Simulation summary

| formula | space group | case | method | remark | result | measured |
|---|---|---|---|---|---|---|
| KRbBi2S4 | C2 | - | AM05 | - | calculated lowest direct bandgap 1.700 eV | - |
| monoclinic AuAgSe₄ | P2/c, No. 13 | - | HSE06 | - | calculated lowest direct bandgap 1.329 eV; hole effective mass (harmonic mean over directions) 0.394 mₑ | - |
| cubic dicalcium stannide | Fm3̄m, No. 225 | -1% uniaxial strain along [001] | PBEsol+SOC | - | calculated lowest direct bandgap 0.575 eV | unstrained Ca2Sn (Pnma): band gap = 0.9 eV (298 K) |
| Ga3AlN3Sb | Cm | +2.4% biaxial strain in the (001) plane | HSE06 | - | calculated lowest direct bandgap 0.708 eV; E(ε) − E(0) 8.765 meV per atom; mean in-plane stress (negative in compression) 3.981 GPa | - |
| tetragonal AuBiOTe | P4/nmm, No. 129 | on the lattice of AgBiOTe | MVS | - | calculated lowest direct bandgap 1.032 eV | - |
| cubic copper(I) tetracyanoborate (CuBC₄N₄) | P4̄3m, No. 215 | +2.4% biaxial strain in the (111) plane | HISS | - | calculated lowest direct bandgap 5.557 eV | - |
| montroydite (HgO) | Pnma | +3.38% shear strain between [100] and [001] | rVV10 | doubtful: two programs disagree under rVV10 | calculated lowest direct bandgap 1.398 eV | - |
| dolomite-type SrMgC₂O₆ | - | +2% biaxial strain in the (0001) plane | HSE06 | - | calculated lowest direct bandgap 7.206 eV | - |
| rhombohedral Y₂PbSnO₆ | R3̄, No. 148 | on the lattice of La2PbSnO6 | M06-SX | - | calculated lowest direct bandgap 4.326 eV | - |
| orthorhombic lanthanum gallate | - | +1.5% shear strain between [001] and [010] | PBEsol | - | calculated lowest direct bandgap 3.796 eV | unstrained LaGaO3 (Pnma): band gap = 4.4 eV |
| hexagonal zinc telluride (ZnTe) | P6₄22, No. 181 | +2.25% uniaxial strain along [0001], other dimensions held | WC | - | calculated lowest direct bandgap 0.512 eV | unstrained ZnTe (F-43m): band gap = 2.26 eV |
| wurtzite silicon carbide | - | -1.2% uniaxial strain along [1-100] | SCAN+rVV10 | - | calculated lowest direct bandgap 4.478 eV | unstrained SiC (3C, F-43m): smallest direct gap = 6.0 eV (298 K) |
| monoclinic silver metaphosphate (AgPO₃) | C2/m, No. 12 | - | r²SCAN50 | - | calculated lowest direct bandgap 5.584 eV | - |
| vacancy-ordered double perovskite rubidium hexachlorostannate | - | +2% uniaxial strain along [001] | GW (G0W0 from HSE06) | - | calculated lowest direct bandgap 5.623 eV | unstrained Rb2SnCl6 (Fm-3m): optical gap = 4.42 eV (powder, diffuse reflectance) |
| trigonal Hg₂Be₂SSe₃ | P3m1, No. 156 | on the lattice of Cd2Be2SSe3 | GW (G0W0 from HSE06) | - | calculated lowest direct bandgap 1.212 eV | - |
| monoclinic MgZn₄Se₃Te₂ | Cm, No. 8 | +2% biaxial strain in the (001) plane, other dimensions held | HSE12s | - | calculated lowest direct bandgap 2.188 eV | - |
| Cd2AsI | I-42d | - | HISS | - | calculated lowest direct bandgap 1.834 eV; Voigt–Reuss–Hill shear modulus 11.49 GPa; Young's modulus (Voigt–Reuss–Hill average) 30.89 GPa; elastic tensor component C11 40.39 GPa; elastic tensor component C12 27.57 GPa; elastic tensor component C13 28.31 GPa | - |
| trigonal In₃AlAsSb₃ | P3m1, No. 156 | on the lattice of Ga3AlAsSb3 | HSE06 | - | calculated lowest direct bandgap 0.366 eV | - |
| rhombohedral BaSrHf₂O₆ | R3, No. 146 | +1.5% shear strain between [0001] and [11-20] | r2SCAN | - | calculated lowest direct bandgap 5.160 eV | - |
| PbHg2S3 | Cc | - | PBE0 | doubtful: it relaxed to a cell whose proportions differ from the given one's by over 8% | calculated lowest direct bandgap 2.745 eV | - |
| orthorhombic Cd₃STe₂ | Cmc2₁, No. 36 | - | HSE06 | - | calculated lowest direct bandgap 1.711 eV | - |
| CdI2-type germanium diiodide | - | +1.5% biaxial strain in the (0001) plane, other dimensions held | TASK | - | calculated lowest direct bandgap 2.851 eV | unstrained GeI2 (P-3m1): band gap = 2.59 eV (optical measurement) |
| tetragonal Na₂SrBiF | P4/mmm, No. 123 | - | GW (G0W0 from PBEsol) | - | calculated lowest direct bandgap 1.218 eV | - |
| monoclinic Y₂ScAg₃O₆ | C2/m, No. 12 | - | HSE06 | - | calculated lowest direct bandgap 3.740 eV | - |